PdCo3 in P-6m2; PET-OMat-S (machine-learned potential); B0: 179 GPa
trigonal ordered Cd0.25Zn0.75S in P3m1, trigonal, ε_biax = +1.5% in the (10-10) plane, all other strains zero; DFT (LDA); total energy per atom referenced to zero strain: 4.967 meV atom⁻¹; mean in-plane stress (negative in compression): 2.540 GPa
hexagonal InC in P63/mmc, hexagonal; DFT (r2SCAN); frequency of the lowest Γ-point optical mode (negative values denote imaginary frequencies): 66.94 cm^-1
TaNbCN in Pmm2, -2% uniaxial strain along [010]; DFT-PBEsol; density of states within about 0.2 eV of the Fermi energy: 0.511 states/eV per atom
Fe3Co7 in Amm2, +2% biaxial strain in the (001) plane; SevenNet-0 (machine-learned potential); total energy per atom referenced to zero strain: 5.046 meV atom⁻¹; mean in-plane stress (negative in compression): 3.609 GPa
orthorhombic GePbCSn in Pmm2, orthorhombic; PET-MAD-S 1.6 (machine-learned potential) (remark: doubtful: it relaxed to a cell whose proportions differ from the given one's by over 8%); atomic volume: 23 A^3/atom
trigonal Pb2CdSe3 in P-3m1, trigonal; DFT (r2SCAN); stiffness matrix element C33: 84.95 GPa; stiffness matrix element C44: 28.76 GPa; polycrystalline Poisson's ratio ν (Hill average): 0.323; speed of sound (longitudinal, polycrystalline): 3.393 km s⁻¹; polycrystalline shear wave velocity: 1.733 km s⁻¹; elastic Debye temperature θD: 192.6 K
KCo3Al8O17 in R3m; PBE+U; formation energy: -2.8 eV/atom
orthorhombic TiMo in Cmmm, orthorhombic; DFT (LDA) (remark: without LO-TO splitting); highest optical phonon frequency at Γ: 240 cm^-1
hexagonal-diamond germanium in P63/mmc, hexagonal, initial structure: lonsdaleite; GFN1-xTB (tight binding); stiffness matrix element C44: 26.75 GPa; relative energy vs. the P63/mmc polymorph: 1.62 meV atom⁻¹; polycrystalline Poisson's ratio ν (Hill average): 0.307; HV (empirical estimate): 4.677 GPa; speed of sound (longitudinal, polycrystalline): 4.739 km s⁻¹; polycrystalline shear wave velocity: 2.500 km s⁻¹; vs experiment: Ge (Fd-3m): Poisson's ratio 0.207 (isotropic average of measured elastic constants), Knoop hardness 7.65 GPa, longitudinal speed of sound 5400 m/s, or 5.4 km/s, transverse speed of sound 3.26 km/s
rhombohedral AuInSeTe in R3m, rhombohedral, uniaxial [0001] strain of +1.6%; DFT-PBE; cell length a: 4.531 Å; lattice constant c: 22.04 Å; ρ: 6.590 g/cm^3; mean nearest-neighbor separation: 2.713 Å; minimum first-shell distance around Au: 2.642 Å; largest Au–ligand distance in the first coordination shell: 2.642 Å
orthorhombic ZrVW in Imma, orthorhombic, ε_biax = +2.4% in the (010) plane, all other strains zero; DFT-PBEsol; density of states within about 0.2 eV of the Fermi energy: 1.335 states/eV per atom
Hg3S2Se in C2; PBE+D3(BJ); average electron effective mass: 0.73 m₀
orthorhombic ordered Sc0.875Al0.125N in Fmm2, orthorhombic; DFT (r2SCAN); atomic volume: 13 A^3/atom
BaZrGe2O7 in Imma; DFT-PBEsol; formation energy: -2.4 eV/atom
TaNb3N4 in Pmm2; MACE-MPA-0 (machine-learned potential); Voigt–Reuss–Hill shear modulus: 151.8 GPa; Young's modulus E in the Hill approximation: 396.8 GPa; polycrystalline Poisson's ratio ν (Hill average): 0.307; speed of sound (longitudinal, polycrystalline): 7.479 km s⁻¹; polycrystalline shear wave velocity: 3.945 km s⁻¹; elastic Debye temperature θD: 590.9 K
rhombohedral PbSn in R-3m, rhombohedral, ε_biax = +3% in the (10-10) plane, all other strains zero; MACE-MPA-0 (machine-learned potential); frequency of the lowest Γ-point optical mode (negative values denote imaginary frequencies): 29.27 cm^-1
orthorhombic ordered InP0.8As0.2 in Imm2, orthorhombic, uniaxial [010] strain of +3%; GFN1-xTB (tight binding); atomic volume: 27 A^3/atom
trigonal InBNP in P3m1, trigonal; DFT-PBE; atomic volume: 14 A^3/atom
Th2Co17 in R-3m, +1.5% uniaxial strain along [11-20]; DFT-PBEsol; density of states within about 0.4 eV of the Fermi energy: 1.231 states/eV per atom; electron spin polarization in an energy window around EF: -58.38 %; highest spin moment of any atom: 1.608 Bohr magnetons; total energy per atom referenced to zero strain: 1.828 meV atom⁻¹; applied uniaxial stress (σ > 0 for tension): 3.185 GPa
monoclinic VPtTe4 in P2/m, monoclinic; PBE+D3(BJ); cell length a: 5.618 Å; cell parameter along the b axis: 3.835 Å; lattice constant c: 6.836 Å; ρ: 8.529 g/cm^3; mean nearest-neighbor separation: 2.691 Å; lattice angle β of the conventional cell: 90.74 degrees
tetragonal Cr2Tl in I4/mmm, tetragonal, uniaxial [001] strain of +0.5%; DFT-PBE; atomic volume: 15 A^3/atom
orthorhombic bismuth(III) selenide in Pnma, orthorhombic, under 1.5 GPa; r2SCAN+rVV10 (remark: doubtful); hole effective mass (harmonic mean over directions): 0.579 m₀; vs experiment: Bi2Se3 (R-3m) at ambient pressure: hole mass 0.125 m_e
HfTiV2Si4 in Pmmm; PET-MAD-S 1.6 (machine-learned potential); atomic volume: 14 A^3/atom
trigonal Cd6S4SeTe in P3m1, trigonal; Stillinger-Weber (force field); stiffness matrix element C44: 31.72 GPa
orthorhombic Lu3CoO6 in Cmc21, orthorhombic; PBE+U; atomic volume: 13 A^3/atom
rhombohedral CaHfO2F2 in R3m, rhombohedral; SevenNet-l3i5 (machine-learned potential); formation energy: -3.6 eV/atom
cubic calcium zirconium oxide, under 1.5 GPa; GW (G0W0 from PBE); calculated minimum direct band gap: 5.431 eV
GeSiO4 in Cmmm; PET-OMat-S (machine-learned potential); atomic volume: 9 A^3/atom
rhombohedral ordered Mg0.5Zn0.5SnO3 in R3, rhombohedral, under biaxial strain of +1.5% in the (0001) plane; DFT-PBEsol; cell length a: 5.369 Å; lattice constant c: 13.93 Å; ρ: 6.064 g/cm^3; mean nearest-neighbor separation: 2.050 Å; minimum first-shell distance around Sn: 2.045 Å; largest Sn–ligand distance in the first coordination shell: 2.156 Å
HfSnS2Se2 in P3m1, -0.75% uniaxial strain along [11-20]; rVV10; calculated minimum direct band gap: 1.194 eV
rhombohedral NaGaF4 in R-3m, rhombohedral; WC; calculated minimum direct band gap: 5.032 eV